Compound & Space group & Case & measured & Theory & Remark & Result \\
\hline
ordered W0.5Mo0.5S2 & P-6m2 & +1.8% shear strain between [1-100] and [0001] & - & GFN1-xTB (tight binding) & doubtful: it relaxed to a cell whose proportions differ from the given one's by over 8% & hole mass (harmonic mean over directions) 0.725 m_e; energy relative to the unstrained cell 0.165 meV/atom; shear stress 0.163 GPa \\
CdHgZr2S6 & R32 & +1.6% biaxial strain in the (0001) plane, other dimensions held & - & DFT (PBEsol) & doubtful & hole mass (harmonic mean over directions) 0.412 m_e \\
Bi2O2Se & R-3m & - & Bi2O2Se (I4/mmm): hole mass = 0.3 m_e (single crystal, transverse, ARPES) & PBE+D3(BJ) & doubtful & hole mass (harmonic mean over directions) 0.485 m_e \\
ZnAu2SiS4 & I-42m & - & - & DFT (r2SCAN) & doubtful & hole mass (harmonic mean over directions) 0.342 m_e \\
TiHfLaKO6 & F-43m & at 8 GPa & - & DFT (r2SCAN) & doubtful & hole mass (harmonic mean over directions) 1.277 m_e \\
ordered YSc0.5Ga0.5N2 & R-3m & - & - & DFT (r2SCAN) & - & hole mass (harmonic mean over directions) 0.580 m_e; shear modulus (Hill average) 83.59 GPa; Young's modulus (Hill average) 218.3 GPa; elastic constant C11 333.6 GPa; elastic constant C12 135.7 GPa \\
AlCsBrF2 & Imm2 & - & - & DFT (PBE) & doubtful & hole mass (harmonic mean over directions) 6.308 m_e \\
ordered In0.25Ga0.75S & P3m1 & -1% biaxial strain in the (0001) plane & - & vdW-DF-cx & - & hole mass (harmonic mean over directions) 0.440 m_e \\
ordered Sn0.25Ge0.25Si0.5O2 & Imm2 & +2% biaxial strain in the (001) plane & - & rSCAN & - & hole mass (harmonic mean over directions) 1.442 m_e \\
AlGa3In2N6 & P3m1 & +1.6% biaxial strain in the (11-20) plane & - & DFT (PBE) & doubtful: the gap is so narrow that the bands may be inverted & hole mass (harmonic mean over directions) 0.298 m_e \\
Pb2ZrSnO6 & P4mm & - & - & DFT (r2SCAN) & - & hole mass (harmonic mean over directions) 0.682 m_e \\
ordered In0.75Ga0.25Se & P3m1 & -1% biaxial strain in the (0001) plane & - & PBE+D3(BJ) & - & hole mass (harmonic mean over directions) 0.166 m_e; energy relative to the unstrained cell 1.529 meV/atom; mean in-plane stress, positive in tension -0.852 GPa \\
ordered Mg0.25Cd0.75O & P-43m & - & - & DFT (PBE) & doubtful & hole mass (harmonic mean over directions) 2.449 m_e \\
GeSi2 & P-3m1 & -1% biaxial strain in the (0001) plane & - & DFT (r2SCAN) & - & hole mass (harmonic mean over directions) 0.182 m_e; energy relative to the unstrained cell 2.879 meV/atom; mean in-plane stress, positive in tension -2.239 GPa \\
ScGe2SbTe5 & P3m1 & -1.5% biaxial strain in the (0001) plane & - & rev-vdW-DF2 & - & hole mass (harmonic mean over directions) 0.126 m_e; energy relative to the unstrained cell 3.521 meV/atom; mean in-plane stress, positive in tension -1.288 GPa \\
TiZrO4 & R-3m & at 6 GPa & - & DFT (PBE) & - & hole mass (harmonic mean over directions) 0.647 m_e \\
ordered Cd0.5Zn0.5SiO3 & R3 & - & - & PBE+D3(BJ) & doubtful & hole mass (harmonic mean over directions) 2.067 m_e \\
AlYN2 & P3m1 & - & - & DFT (LDA) & - & hole mass (harmonic mean over directions) 2.010 m_e \\
AgCdPO4 & Cmcm & - & - & DFT (PBEsol) & - & hole mass (harmonic mean over directions) 1.484 m_e \\
ordered AgMg0.5Hg0.5AsS3 & P1 & - & - & DFT (r2SCAN) & - & hole mass (harmonic mean over directions) 1.135 m_e \\
ZrSi3C4 & R3m & - & - & GFN1-xTB (tight binding) & doubtful & hole mass (harmonic mean over directions) 1.415 m_e \\
ordered MoSe0.25Te1.75 & P3m1 & +1.5% biaxial strain in the (0001) plane, other dimensions held & - & DFT (PBE) & doubtful: the gap is so narrow that the bands may be inverted & hole mass (harmonic mean over directions) 1.296 m_e \\
Ga2TeSe & Cm & - & - & PBE+D3(BJ) & - & hole mass (harmonic mean over directions) 0.185 m_e \\
AlGaInAs3 & P3m1 & - & - & LAK & - & hole mass (harmonic mean over directions) 0.199 m_e \\
ordered Ge0.2Si0.8C & I-4m2 & +2.4% biaxial strain in the (001) plane & - & DFT (LDA) & doubtful & hole mass (harmonic mean over directions) 0.569 m_e \\
ordered Cs3Cd0.5Zn0.5Cl5 & I-42m & - & - & DFT (PBEsol) & doubtful & hole mass (harmonic mean over directions) 2.285 m_e \\
Zn2CaP2 & P-3m1 & - & - & PBE+D3 & - & hole mass (harmonic mean over directions) 0.226 m_e \\
AlBP2 & P3m1 & -1% biaxial strain in the (0001) plane & - & DFT (PBE) & - & hole mass (harmonic mean over directions) 0.437 m_e \\
cubic perovskite TaKO3 & - & - & - & BLYP & doubtful & hole mass (harmonic mean over directions) 1.510 m_e \\
B3AlN2P2 & P3m1 & - & - & DFT (r2SCAN) & - & hole mass (harmonic mean over directions) 0.360 m_e \\
ordered W0.25Mo0.75S1.5Te0.5 & Imm2 & -1.5% biaxial strain in the (010) plane & - & rev-vdW-DF2 & doubtful: the gap is so narrow that the bands may be inverted & hole mass (harmonic mean over directions) 1.669 m_e \\
Pb6CdZnSe8 & P2/m & - & - & RPBE & - & hole mass (harmonic mean over directions) 0.208 m_e \\